First-principles data

PET-OMAD-S (machine-learned potential) run on Nb5C2N3 [Immm], +2.4% biaxial strain in the (001) plane finished: mean atomic volume = 11.1 A^3/atom
MACE-MPA-0 (machine-learned potential) run on AlAs₇Ga₇P [Cm] finished: mean atomic volume = 23.3 A^3/atom
PET-MAD-S 1.6+D3(BJ) (machine-learned potential) run on Al₂InN₃ [P3̄m1] finished: mean atomic volume = 11.6 A^3/atom
PBEsol run on O₆SnSrTi₂ [P4/mmm], 8 GPa finished: mean atomic volume = 11.4 A^3/atom
r2SCAN run on K2SeBr6 [Fm-3m], +1% uniaxial strain along [110] finished: mean atomic volume = 32.2 A^3/atom [observed: unstrained K2SeBr6 (Fm-3m): volume 30.91 Å³/atom (diffraction)]
PBE run on Hf₃Si₈Ti₅ [Pm], (001)-plane biaxial strain: +0.5% finished: mean atomic volume = 15.9 A^3/atom
SevenNet-0+D3(BJ) (machine-learned potential) run on wurtzite cadmium sulfide [P6₃mc] finished: mean atomic volume = 25.3 A^3/atom [observed: volume 25.12 Å³/atom (diffraction)]
PET-MAD-S 1.6 (machine-learned potential) run on HfTa2Nb2C5 [R-3m], -3% biaxial strain in the (0001) plane finished: mean atomic volume = 11.0 A^3/atom